DFT results

[mBEEF] ScSb (scandium antimonide) [P6_3/mmc], (11-20)-oriented surface, 6.1 Å film: ionization potential = 4.44 eV
[DFT-PBEsol] V2TiBaO8 [C2/m], (110)-oriented surface, 4.7 Å film: ionization potential = 7.58 eV
[DFT-PBEsol] InYSe3 [P2_1/m], (100)-oriented surface, 7.0 Å film: ionization potential = 5.60 eV
[N12] RbBrF2 [R-3m], (11-20)-oriented surface, 6.8 Å film: ionization potential = 5.61 eV
[BEEF-vdW] AlBNP [P3m1], (11-20) surface, 7.9 Å film: ionization potential = 5.47 eV
[DFT (LDA)] NbRb2O3F [I4mm], (100)-oriented surface, 8.0 Å film: ionization potential = 4.42 eV
[r2SCAN+rVV10] MgTiO3 (magnesium titanate) [P-1], (100)-oriented surface, 20.1 Å film: ionization potential = 5.83 eV
[DFT (LDA)] Cd4PbTe5 [Imm2], (100)-oriented surface, 4.6 Å film: ionization potential = 5.66 eV
[HSE06@PBE] Ge2Sb2Se5 [P-3m1], sheet, 1 layer: ionization potential = 5.39 eV
[hybrid DFT (HSE06)] ZnSi2O5 [Cmcm], (001)-oriented surface, 9.7 Å film: ionization potential = 8.55 eV
[DFT (r2SCAN)] BaAuGa [P213], (001) surface, 6.9 Å film: ionization potential = 2.83 eV
[HSE12] ZnAlSbTe [R3m], (11-20) surface, 6.5 Å film: ionization potential = 5.66 eV
[r2SCAN+D4] InAgMg2S4 [Cm], (010)-oriented surface, 4.1 Å film: ionization potential = 6.21 eV
[hybrid DFT (HSE06)] Ga2Te5 (digallium pentatelluride) [I4/m], (101)-oriented surface, 20.6 Å film: ionization potential = 5.57 eV
[DFT-PBEsol] AlIn4As3Sb2 [Cm], (010)-oriented surface, 8.7 Å film: ionization potential = 4.85 eV
[DFT-PBEsol] ZrS2I2, free-standing 2D crystal: ionization potential = 6.06 eV
[r2SCAN+rVV10] Y2CN2O2 [P-3m1], (11-20)-oriented surface, 7.4 Å film: ionization potential = 4.85 eV
[DFT (r2SCAN)] MnBaP2S8 [P-3], (10-10)-oriented surface, 10.0 Å film: ionization potential = 6.10 eV
[DFT-PBEsol] Na3BrI2 [I4/mmm], (110)-oriented surface, 6.3 Å film: ionization potential = 6.25 eV
[r2SCAN+rVV10] orthorhombic antimony selenide [Pnma], free-standing 2D crystal, 2 layers: ionization potential = 5.21 eV; vs experiment: Sb2Se3 (orthorhombic, Pbnm setting, Pnma): ionisation energy 5.13 eV ((100) face, XPS valence band edge and secondary electron cut-off)
[DFT (r2SCAN)] CuScBaTe3 [P2_1/m], (001)-oriented surface, 9.2 Å film: ionization potential = 4.78 eV
[DFT-PBEsol] ZnSr2GeN [P2_1/m], (010)-oriented surface, 3.8 Å film: ionization potential = 2.41 eV
[HISS] Sb3AsS6 [Pmc2_1], free-standing 2D crystal, 2 layers (remark: doubtful): ionization potential = 6.30 eV
[DFT-PBEsol] InFrO2 [I-42d], (110)-oriented surface, 6.7 Å film: ionization potential = 4.47 eV
[hybrid DFT (HSE06)] Ga2In3P5 [Imm2], (100)-oriented surface, 8.0 Å film: ionization potential = 5.72 eV
[DFT (r2SCAN)] Si2Se, point defect Bi_Se in a sheet, 1 in 16 (remark: doubtful): ionization potential = 4.80 eV
[r2SCAN+D4] Cs2Zn2STe2 [C2/m], (010) surface, 11.0 Å film: ionization potential = 4.57 eV
[DFT (r2SCAN)] RhAuO2 [P6_3/mmc], (10-10)-oriented surface, 5.3 Å film: ionization potential = 5.13 eV
[vdW-DF3-opt2] Al2Ga3N2Sb3 [Cm], (010)-oriented surface, 3.8 Å film: ionization potential = 5.33 eV
[BEEF-vdW] W3MoS4Te4, sheet: ionization potential = 5.31 eV
[DFT (LDA)] HgLi2SiSe4 [I-42m], (100)-oriented surface, 14.3 Å film: ionization potential = 4.84 eV
[rev-vdW-DF2] WSSe [Pmma], free-standing 2D crystal, 2 layers: ionization potential = 5.21 eV